DFT results

With HSE06@PBE, we obtain for stishovite (SiO2) in P42/mnm a calculated bandgap energy of 7.2 eV. Experiment gives SiO2 (P42/mnm) an optical gap of 8.75 eV (single crystal, 290 K, optical absorption threshold).

Calculations on an ultrathin sheet of ordered GeTe0.25Se0.75 with PBE yield a mean nearest-neighbor separation of 2.582 angstrom, a thickness excluding van der Waals radii of 2.872 angstrom, an a-axis length of 8.098 angstrom, a unit-cell parameter b of 8.687 angstrom, an average nearest-neighbor distance around Se (CN = 3) of 2.619 angstrom and an average nearest-neighbor distance around Te (CN = 3) of 2.839 angstrom.

Calculations on scheelite-type WPbO4 with r²SCAN yield an E_f of -2.1 eV per atom. When it is measured, the formation enthalpy is -1121 kJ/mol (298 K).

Calculations on Sn3Zn2Cd2GeO12 in R3, no. 146 with SCAN (remark: doubtful: it includes the strain energy of another functional's geometry) yield a CdZnSn2O6–CdZnGe2O6 mixing energy (R3 endmembers as reference) of 9.817 meV/atom.

Calculations on C15 Al2Ca with AM05 yield a density of states within about 0.4 eV of the Fermi energy of 0.504 states/eV per atom.

With revPBE, we obtain for a neutral germanium vacancy (VGe) (site 2 of 4) in ordered Sn0.125Si0.375Ge0.5 in R3m, no. 160 (32-atom simulation cell, with respect to the elemental phases) (remark: doubtful: it includes the strain energy of another functional's geometry) an E_f of 2.3 eV.

Calculations on an ultrathin sheet of As2Se3 with PBE yield an E_vac − E_CBM of 4.4 eV.

Calculations on GaIn5As3P3 in Pm, no. 6 with MACE-MPA-0+D3(BJ) (machine-learned potential) yield a G_H of 25.20 GPa, a polycrystalline Young's modulus (Hill) of 67.06 GPa, a largest normal-mode wavenumber at the simulation cell's Brillouin-zone center of 329.1 1/cm and an In5GaP6–In5GaAs6 mixing energy (Pm endmembers as reference) of -3.747 meV/atom.

Calculations on carbon replacing nitrogen (CN) (site 8 of 8) in ordered Ga0.5Al0.5N in P3m1, no. 156 (C doping level: 12.5%) with PBE yield an a-axis length of 3.168 angstrom, a c lattice constant of 20.91 angstrom, an average distance from the dopant site to its 4 nearest neighbors of 2.027 angstrom and a relative change in volume per atom of 1.469 %.

With PBEsol, we obtain for Ni4HfAsP in Cmmm, no. 65 an E_f of -0.7 eV per atom.

Calculations on a (110)-oriented surface of NiCoMn2 in P4/mmm, no. 123 (6.1 Å thick film) with PBEsol yield a density of states within about 0.2 eV of the Fermi energy of 1.137 states/eV per atom, a spin polarization near E_F of 20.95 % and a maximum spin magnetic moment on a single atom of 3.292 μ_B.

With r²SCAN, we obtain for a sheet of TaAsCl in R3m (2 layers) (remark: doubtful) an E_vac − E_F of 5.1 eV.

With PBE, we obtain for a neutral oxygen vacancy (VO) in MoSnCdO6 in P312, no. 149 (periodic cell with 27 atoms) (remark: doubtful: the moment doesn't fit the electron count, so bands are partly filled on this k-mesh) a total spin magnetic moment of the cell of 0.612 μ_B and a maximum spin magnetic moment on a single atom of 0.230 μ_B.

Calculations on a neutral iron vacancy (VFe) in spinel Cr2FeS4 (28-atom simulation cell, with respect to the elemental phases) with PBEsol yield an E_f of 0.6 eV.

Calculations on LiGeTaO5 in C2/c, no. 15 with PBEsol yield an average nearest-neighbor distance around Li (CN = 7) of 2.366 angstrom.

Calculations on MoTiN2 in P-3m1, no. 164 with PBEsol yield a density of states within about 0.2 eV of the Fermi energy of 0.269 states/eV per atom and an average electron speed at the Fermi level of 3.681 10⁵ m/s.